According to LDA, ZrSeTe (P-6m2, hexagonal) (+1% uniaxial strain parallel to [11-20]) has an E_strain of 0.209 meV atom⁻¹ and a uniaxial normal stress (compression negative) of 0.441 GPa.

At the MACE-MPA-0 (machine-learned potential) level, the Fe-Rh-Pd compound FeRhPd2 (Fm-3m, cubic) shows a mean atomic volume of 14.9 Å³ per atom.

At the PBE level, CSi3O8 (C2/m) shows a mean atomic volume of 8.1 Å³ per atom.

At the PBEsol level, cubic WO3 shows a calculated Eg (direct) of 1.617 eV. Measurements on WO3 (P21/c) find a smallest direct gap of 3.5 eV (direct optical gap, photoelectrochemical).

According to MACE-MPA-0 (machine-learned potential), CoNiSi4 (cobalt nickel silicide) (I41/amd, tetragonal) (-1.6% uniaxial strain parallel to [110]) has an E_strain of 2.026 meV atom⁻¹ and a uniaxial normal stress (compression negative) of -3.061 GPa.

According to PBEsol, Ga2NAs (Cm, monoclinic) (under biaxial strain of -0.5% in the (001) plane) has a mean density of states in a window of roughly ±0.4 eV centred on EF of 0.091 states/eV per atom, an E_strain of 0.450 meV atom⁻¹ and an average of the two in-plane principal stresses (tension taken as positive) of -0.858 GPa.

According to MACE-MPA-0+D3(BJ) (machine-learned potential), KYSi2O6 (I-42m) has a mean atomic volume of 9.4 Å³ per atom.

According to HSE06@PBE, SiSe2 (P6222, hexagonal) has a calculated Eg (direct) of 1.846 eV.

According to SevenNet-0 (machine-learned potential), willemite-II Si3N4 (P = 4 GPa) (remark: without LO-TO splitting) has a highest optical phonon frequency at Γ of 936 cm-1. Measurements on Si3N4 (P63/m) at ambient pressure find a highest zone-centre phonon of 1047 cm⁻¹ (Raman).

At the PBEsol level, the Ru-Ir compound RuIr (P-6m2, hexagonal) (under biaxial strain of +0.5% in the (10-10) plane) shows a c-axis lattice parameter of 4.328 angstrom, a ρ_calc of 17.68 g/cm^3, a mean nearest-neighbour distance of 2.668 angstrom, a smallest first-neighbour distance of iridium of 2.668 angstrom, a distance from Ir to its farthest first-shell neighbor of 2.722 angstrom and a strain perpendicular to the (10-10) plane of -0.309 %.

At the LDA level, Ni2AgIn3 (Cmmm) shows a mean atomic volume of 17.8 Å³ per atom.

At the PBEsol level, ordered Si1.5Ge0.5C (Cm, monoclinic) (under biaxial strain of +0.75% in the (001) plane) shows a calculated Eg of 0.00 eV.

According to GFN1-xTB (tight binding), Ge5Si9 (C2) has a hole conductivity effective mass (directional harmonic mean) of 0.239 m0.

At the TPSS level, a two-dimensional crystal of ScSbSe2Te (+1% in-plane biaxial strain) shows a calculated Eg of 0.63 eV.

According to LDA, Zr5CN4 (R-3m, rhombohedral) (P = 6 GPa) has a mean density of states in a window of roughly ±0.2 eV centred on EF of 0.316 states/eV per atom.

According to PBE+D3(BJ), zinc blende InAs (F-43m, cubic) ((001) biaxial strain, ε∥ = -3%, ε⊥ = 0) has an E_strain of 20.47 meV atom⁻¹ and an average of the two in-plane principal stresses (tension taken as positive) of -4.098 GPa.

According to PBEsol, ZrNb2Mo3Co7 (R3m) has a ΔEf of -0.16 eV per atom.

At the r2SCAN level, YScInN3 (yttrium scandium indium nitride) (P3m1, trigonal) shows a calculated Eg (direct) of 2.453 eV.

At the PBE level, a two-dimensional crystal of ReMoS2Se2 shows a mean density of states in a window of roughly ±0.2 eV centred on EF of 0.451 states/eV per atom.

At the optB88-vdW level, WSSe (P-6m2, hexagonal) (at the lattice parameters of ReSSe) shows a calculated Eg of 0.44 eV. In experiments on WSSe (P3m1), the optical gap is 1.9 eV (film, 1 layer, 0 K, photoluminescence).

According to rSCAN, LaRhGe3 (lanthanum rhodium germanide) (I4mm, tetragonal) has a mean density of states in a window of roughly ±0.2 eV centred on EF of 0.314 states/eV per atom.

According to PBE, the Fe-Co compound Fe3Co (Pmm2, orthorhombic) has a mean density of states in a window of roughly ±0.2 eV centred on EF of 1.364 states/eV per atom and a Fermi-surface average of vF of 2.746 10⁵ m/s.

At the PET-OMat-S (machine-learned potential) level, the Mo-Cr-Ga compound Mo3Cr3Ga2 (R32, rhombohedral) shows a bulk modulus B0 of 216 GPa.

According to MACE-MPA-0 (machine-learned potential), the Fe-Pt-Ni compound FePtNi6 (P4/mmm, tetragonal) (+3% strain along the [100] axis, no transverse cell relaxation) has an E_strain of 9.049 meV atom⁻¹ and a uniaxial normal stress (compression negative) of 8.094 GPa.

At the LDA level, O3-type NaCoO2 (-4.5% uniaxial strain parallel to [0001]) shows a calculated Eg of 0.70 eV.

According to PW91, Ge3Si2C (I-4m2, tetragonal) (remark: doubtful) has a mean density of states in a window of roughly ±0.2 eV centred on EF of 0.051 states/eV per atom.

At the r2SCAN level, YScGa4N6 (yttrium scandium gallium nitride) (Cm, monoclinic) shows a smallest first-neighbour distance of scandium of 2.120 angstrom and a distance from Sc to its farthest first-shell neighbor of 2.137 angstrom.

According to r2SCAN+D3(BJ)-ATM, ordered W0.5Mo0.5Se2 (Pmmn, orthorhombic) has a mean atomic volume of 20.8 Å³ per atom.

At the PBEsol level, Mg2CdHgTe4 (magnesium cadmium mercury telluride) (Cm, monoclinic) (under biaxial strain of +1.5% in the (001) plane) shows a hole conductivity effective mass (directional harmonic mean) of 0.228 m0, an E_strain of 2.174 meV atom⁻¹ and an average of the two in-plane principal stresses (tension taken as positive) of 0.697 GPa.

According to HSE06@PBE, Cs3K3O2Br2 (Fmmm) has a calculated Eg (direct) of 1.899 eV.

According to GFN1-xTB (tight binding), CuCl (copper chloride) (P63mc, hexagonal) (at the lattice parameters of CuBr) has a bulk modulus B0 of 28 GPa. In experiments on CuCl (F-43m), the bulk modulus is 38.1 GPa (powder, high-pressure neutron diffraction).

At the PET-OMAD-S (machine-learned potential) level, GaAl2PAs2 (I-4m2, tetragonal) shows a bulk modulus B0 of 71 GPa.